{"formula": "Sc2GaYN4", "sg": "Imm2", "xc": "PET-OMat-S (machine-learned potential)", "average volume per atom [Å^3/atom]": 12}
{"formula": "LaYO3", "sg": "Cm", "case": "+2% (001) biaxial strain", "xc": "PET-OMat-S (machine-learned potential)", "average volume per atom [Å^3/atom]": 16}
{"formula": "β-tridymite SiO2", "sg": "P63/mmc", "xc": "rigid-ion Morse (force field)", "average volume per atom [Å^3/atom]": 17, "observed": "volume = 15.23 Å³/atom (diffraction)"}
{"formula": "Sn3N4", "sg": "I-43d", "xc": "PET-MAD-S 1.6+D3(BJ) (machine-learned potential)", "average volume per atom [Å^3/atom]": 15}
{"formula": "Y4Sc3InN8", "sg": "P2/m", "case": "+2% strain applied along the [001] axis", "xc": "PBEsol", "average volume per atom [Å^3/atom]": 13}
{"formula": "wurtzite HgTe", "sg": "P63mc", "case": "initially wurtzite", "xc": "PBEsol", "average volume per atom [Å^3/atom]": 35, "observed": "HgTe (F-43m): volume = 33.50 Å³/atom (diffraction)"}
{"formula": "PbSnSb2", "sg": "R3m", "xc": "PBE+D3(BJ)", "average volume per atom [Å^3/atom]": 40}
{"formula": "HgSeWO6", "sg": "P-421m", "xc": "rev-vdW-DF2", "average volume per atom [Å^3/atom]": 14}
{"formula": "Cr2SiO4", "sg": "Fddd", "xc": "SevenNet-l3i5 (machine-learned potential)", "average volume per atom [Å^3/atom]": 12, "observed": "volume = 10.89 Å³/atom (diffraction)"}
{"formula": "Ge2ZrTiO6", "sg": "P4/mmm", "case": "under 2 GPa pressure", "xc": "PBE", "average volume per atom [Å^3/atom]": 13}
{"formula": "ZnMnS2", "sg": "Cm", "xc": "PBEsol", "average volume per atom [Å^3/atom]": 20}
{"formula": "Ag", "sg": "R-3m", "xc": "PET-OMat-S (machine-learned potential)", "average volume per atom [Å^3/atom]": 18, "observed": "Ag (Fm-3m): volume = 17.05 Å³/atom (293 K, diffraction)"}
{"formula": "ZrRuCo5Ge6", "sg": "Cmm2", "case": "-1.5% (010) biaxial strain", "xc": "MACE-MPA-0 (machine-learned potential)", "average volume per atom [Å^3/atom]": 13}
{"formula": "Al2Zn", "sg": "I4/mcm", "case": "at 9 GPa", "xc": "PET-MAD-S 1.6 (machine-learned potential)", "average volume per atom [Å^3/atom]": 15}
{"formula": "alpha-SnO", "sg": "P4/nmm", "xc": "PBE+D3", "average volume per atom [Å^3/atom]": 19, "observed": "volume = 18.13 Å³/atom (296 K, diffraction)"}
{"formula": "Sr2VO3F", "sg": "P4/nmm", "xc": "PBE+U", "average volume per atom [Å^3/atom]": 15}
{"formula": "TaSbO5", "sg": "I4mm", "case": "at 2.5 GPa", "xc": "PBE", "average volume per atom [Å^3/atom]": 19}
{"formula": "HgZnS2", "sg": "P63mc", "case": "+1.5% strain applied along the [1-100] axis", "xc": "PET-OMAD-S+D3(BJ) (machine-learned potential)", "average volume per atom [Å^3/atom]": 22}
{"formula": "V2CN", "sg": "P4/mmm", "xc": "PBE+D2", "average volume per atom [Å^3/atom]": 9}
{"formula": "matlockite (PbFCl)", "case": "-3% (100) biaxial strain", "xc": "PET-OMAD-S (machine-learned potential)", "average volume per atom [Å^3/atom]": 19, "observed": "unstrained PbFCl (P4/nmm): volume = 20.40 Å³/atom (diffraction)"}
{"formula": "NbVN2", "sg": "P-6", "case": "+3% (0001) biaxial strain", "xc": "PBEsol", "average volume per atom [Å^3/atom]": 10}
{"formula": "MgBe2N2", "sg": "P-3m1", "xc": "LDA", "average volume per atom [Å^3/atom]": 7, "observed": "volume = 7.70 Å³/atom (diffraction)"}
{"formula": "HgCd4S5", "sg": "R3m", "xc": "PBEsol", "average volume per atom [Å^3/atom]": 25}
{"formula": "CsCl-type SrCd", "xc": "PBE", "average volume per atom [Å^3/atom]": 34, "observed": "volume = 32.07 Å³/atom (diffraction)"}
{"formula": "Ga6SbBi5", "sg": "Pmm2", "case": "+0.8% uniaxial strain along [100]", "xc": "MACE-MPA-0 (machine-learned potential)", "average volume per atom [Å^3/atom]": 32}
{"formula": "CuAu-ordered AlGaAs2", "case": "-1.5% (110) biaxial strain", "xc": "PBEsol", "average volume per atom [Å^3/atom]": 22}
{"formula": "Cr6MoO12", "sg": "R-3", "xc": "PBE+U", "average volume per atom [Å^3/atom]": 11}
{"formula": "Zn2PBr", "sg": "R3m", "case": "+2% (0001) biaxial strain", "xc": "PBE+D3(BJ)", "average volume per atom [Å^3/atom]": 24}
{"formula": "rock-salt PbTe", "xc": "PBE", "average volume per atom [Å^3/atom]": 35, "observed": "volume = 33.36 Å³/atom (120 K, diffraction)"}
{"formula": "Fe2Co3Ni3", "sg": "P-4m2", "xc": "EAM (force field)", "average volume per atom [Å^3/atom]": 11}
{"formula": "Ba2TiSnO6", "sg": "Fm-3m", "case": "under 9 GPa pressure", "xc": "rigid-ion Morse (force field)", "average volume per atom [Å^3/atom]": 13}
{"formula": "PtCo5Al2", "sg": "R-3m", "xc": "PBE", "average volume per atom [Å^3/atom]": 12}